beta-MnB4O7 / DFT-HSE06 / optical permittivity ε_opt: 3.08 / refractive index n: 1.75 / optical anisotropy Δn: 0.033 / reflectance R (hν < Eg): 0.075 / αe: 9.17 Å³ per formula unit
Mg10Si3O14F4 (Pnnm) / DFT-HSE06 / optical permittivity ε_opt: 2.63 / refractive index n: 1.62 / optical anisotropy Δn: 0.009 / reflectance R (hν < Eg): 0.056 / αe: 25.5 Å³ per formula unit
Hf2Pt2AlSb (I-42d) / DFT-HSE06 / optical permittivity ε_opt: 14.3 / refractive index n: 3.78 / optical anisotropy Δn: 0.021 / reflectance R (hν < Eg): 0.338 / αe: 23.9 Å³ per formula unit
Ca3(SeO4)(TeO3)2 (P21, monoclinic) / DFT-HSE06 / optical permittivity ε_opt: 3.05 / refractive index n: 1.75 / optical anisotropy Δn: 0.078 / reflectance R (hν < Eg): 0.074 / αe: 24.2 Å³ per formula unit
Cr4OF11 (P1) / DFT-HSE06 / optical permittivity ε_opt: 2.97 / refractive index n: 1.72 / optical anisotropy Δn: 0.243 / reflectance R (hν < Eg): 0.070 / αe: 17.3 Å³ per formula unit
BiScCr2O6 (R3, rhombohedral) / r2SCAN+U and HSE06 / optical permittivity ε_opt: 5.43 / ε0 − ε∞: 17.7 / refractive index n: 2.33 / optical anisotropy Δn: 0.035 / reflectance R (hν < Eg): 0.160 / αe: 16.0 Å³ per formula unit
Ag2MnSiS4 (I-42m) / r2SCAN and HSE06 / optical permittivity ε_opt: 5.39 / ε0 − ε∞: 2.48 / refractive index n: 2.32 / optical anisotropy Δn: 0.076 / reflectance R (hν < Eg): 0.158 / αe: 24.3 Å³ per formula unit
CaCuScTe2Se (Cmcm, orthorhombic) / DFT-r2SCAN / optical permittivity ε_opt: 10.2 / ε0 − ε∞: 12.4 / refractive index n: 3.19 / optical anisotropy Δn: 0.212 / reflectance R (hν < Eg): 0.273 / αe: 26.6 Å³ per formula unit
AgCu2GeF8 (P-1, triclinic) / DFT-HSE06 / optical permittivity ε_opt: 3.79 / refractive index n: 1.95 / optical anisotropy Δn: 0.937 / reflectance R (hν < Eg): 0.103 / αe: 17.8 Å³ per formula unit
LaMg2H7 (P41212, tetragonal) / DFT-r2SCAN / optical permittivity ε_opt: 5.47 / ε0 − ε∞: 11.5 / refractive index n: 2.34 / optical anisotropy Δn: 0.033 / reflectance R (hν < Eg): 0.161 / αe: 13.7 Å³ per formula unit
FeHfCl6 (C2/c, monoclinic) / r2SCAN+U+rVV10 and HSE06 (remark: has imaginary modes) / optical permittivity ε_opt: 3.26 / refractive index n: 1.80 / optical anisotropy Δn: 0.144 / reflectance R (hν < Eg): 0.082 / αe: 20.3 Å³ per formula unit / highest longitudinal-optic (LO) polar mode frequency: 331 cm⁻¹
ZnMnSnO4 (P4122, tetragonal) / r2SCAN+U and HSE06 / optical permittivity ε_opt: 3.82 / ε0 − ε∞: 6.77 / refractive index n: 1.96 / optical anisotropy Δn: 0.002 / reflectance R (hν < Eg): 0.105 / αe: 9.82 Å³ per formula unit
cubic perovskite SrMnO3 / r2SCAN+U and HSE06 / optical permittivity ε_opt: 7.28 / ε0 − ε∞: 86.9 / refractive index n: 2.70 / optical anisotropy Δn: 0.000 / reflectance R (hν < Eg): 0.211 / αe: 8.85 Å³ per formula unit; vs observed: electronic permittivity = 7.6 (cubic perovskite, ceramic, 300 K, infrared reflectivity above the phonon frequencies)
MnTa2F12 (P-1, triclinic) / DFT-HSE06 / optical permittivity ε_opt: 2.22 / refractive index n: 1.49 / optical anisotropy Δn: 0.009 / reflectance R (hν < Eg): 0.039 / αe: 14.1 Å³ per formula unit
SrCaSi (Pnma, orthorhombic) / DFT-HSE06 / optical permittivity ε_opt: 11.8 / refractive index n: 3.43 / optical anisotropy Δn: 0.036 / reflectance R (hν < Eg): 0.301 / αe: 17.0 Å³ per formula unit
Se2F (P1) / DFT-HSE06 / optical permittivity ε_opt: 6.30 / refractive index n: 2.51 / optical anisotropy Δn: 1.180 / reflectance R (hν < Eg): 0.185 / αe: 10.1 Å³ per formula unit